Computed values

WC gives Sc2C (space group P-3m1) (+1% biaxial strain in the (0001) plane) a DOS within ~0.2 eV of EF of 0.955 states/eV per atom, a Fermi-surface average of vF of 2.080 10⁵ m/s, a strain energy of 2.742 meV atom⁻¹ and an avg. in-plane stress (+ = tension) of 2.391 GPa.

HSE06 gives YPt4CuGa2 (space group P4/mmm) (on the lattice of YRh4CuGa2) a DOS within ~0.2 eV of EF of 0.415 states/eV per atom.

PBEsol gives TiRhCu2 (space group I4/mmm) a (ρλ)_avg over directions of 14.15 10⁻¹⁶ Ω m², a ρλ figure of merit for basal-plane transport of 11.50 10⁻¹⁶ Ω m², a ρ0λ along c of 26.27 10⁻¹⁶ Ω m², a Poisson's ratio (Voigt–Reuss–Hill average) of 0.342, an aggregate compressional wave velocity VP of 5.618 km s⁻¹ and a transverse wave speed cT in a polycrystalline solid of 2.752 km s⁻¹.

r2SCAN gives CaHfGeO5 (space group C2/c) (+1% biaxial strain in the (001) plane) a frequency of the lowest Γ-point optical mode (negative values denote imaginary frequencies) of 28.78 cm⁻¹, a ⟨ε∞⟩ of 3.519 and a mean long-wavelength refractive index of 1.876.

HSE06 gives HfZr3O8 (space group Pm) a computed electronic band gap of 4.6 eV.

HSE06 gives NaRbTa2S4 (space group P-3m1) (remark: doubtful: it includes the strain energy of another functional's geometry) a ΔEf of -1.2 eV per atom.

r2SCAN gives BaSrBi2O2Te3 (space group Cm) (on the lattice of BaSrBi2O2Se3) a computed electronic band gap of 1.0 eV.

PBEsol gives InAlP2 (space group P3m1) (-1.5% biaxial strain in the (0001) plane) a cell volume per atom of 22 Å^3/atom.

mBEEF gives Sr2GeAl7 (space group P-4m2) a ΔEf of -0.3 eV per atom.

PET-MAD-S 1.6 (machine-learned potential) gives CsKH2I4 (space group I422) a second-order elastic constant C44 of 4.26 GPa, a Poisson's ratio (Voigt–Reuss–Hill average) of 0.289, an aggregate compressional wave velocity VP of 2.099 km s⁻¹, a transverse wave speed cT in a polycrystalline solid of 1.144 km s⁻¹ and a θD from the mean sound velocity of 112.2 K.

HSE06 predicts that CsVBr6 (space group C2/m) has a computed electronic band gap of 1.4 eV.

rev-vdW-DF2 gives Cd5ZnSe4Te2 (space group Cm) a computed electronic band gap of 0.3 eV.

PBEsol predicts that Mo3Cu (space group Pm-3n) has a Poisson's ratio (Voigt–Reuss–Hill average) of 0.316, an aggregate compressional wave velocity VP of 6.283 km s⁻¹, a transverse wave speed cT in a polycrystalline solid of 3.261 km s⁻¹ and a θD from the mean sound velocity of 447.2 K.

SevenNet-l3i5 (machine-learned potential) predicts that Be2CdZn2Se5 (space group R3m) has an arithmetic mean of the Voigt and Reuss shear moduli of 23.06 GPa, a VRH Young's modulus of 61.00 GPa, a second-order elastic constant C11 of 86.03 GPa, a second-order elastic constant C12 of 38.93 GPa, a second-order elastic constant C13 of 36.88 GPa and a second-order elastic constant C33 of 124.2 GPa.

TASK gives Rb2BaThS4 (space group P2/m) (remark: doubtful) a reciprocal of the direction-averaged inverse hole effective mass of 1.197 mₑ.

HSE06 gives La2Pd2GeAs (space group P-6m2) (at 2 GPa) a frequency of the lowest Γ-point optical mode (negative values denote imaginary frequencies) of 38.11 cm⁻¹.

In the lab, H4NF (P63mc) shows a volume of 10.17 Å³/atom (diffraction). SCAN0 gives H4NF (space group P-43m) a cell volume per atom of 6 Å^3/atom.

SevenNet-0 (machine-learned potential) predicts that MgCdZnS3 (space group R3m) (-1% uniaxial strain along [11-20]) has a strain energy of 0.413 meV atom⁻¹ and a uniaxial stress (tension positive) of -0.568 GPa.

PBEsol gives Cs2ZnGeCl6 (space group Fm-3m) a frequency of the lowest Γ-point optical mode (negative values denote imaginary frequencies) of 38.40 cm⁻¹, a ⟨ε∞⟩ of 4.470, a mean long-wavelength refractive index of 2.114 and a Δn (ne − no) of 0.000.

PET-OMat-S (machine-learned potential) gives ScMgLa2 (space group Pmm2) an arithmetic mean of the Voigt and Reuss shear moduli of 17.19 GPa, a VRH Young's modulus of 42.59 GPa, a Poisson's ratio (Voigt–Reuss–Hill average) of 0.239, an aggregate compressional wave velocity VP of 3.226 km s⁻¹, a transverse wave speed cT in a polycrystalline solid of 1.889 km s⁻¹ and a θD from the mean sound velocity of 200.9 K.

GFN1-xTB (tight binding) gives TlAl3P4 (space group P3m1) an incompressibility of 60 GPa.

AM05 gives W2Se3Te (space group Imm2) (remark: doubtful: it includes the strain energy of another functional's geometry) a ΔEf of -0.4 eV per atom.

HSE06 predicts that GaIn3N3As (space group P3m1) has a ΔEf of 0.1 eV per atom.

r2SCAN predicts that InGa2Al2P5 (space group Imm2) has a frequency of the lowest Γ-point optical mode (negative values denote imaginary frequencies) of 67.12 cm⁻¹, a lattice thermal conductivity (κxx + κyy + κzz)/3 at 300 K of 32.59 W m-1 K-1 and an isotopically pure lattice thermal conductivity κ_pure at 300 K, averaged over x, y and z of 33.28 W m-1 K-1.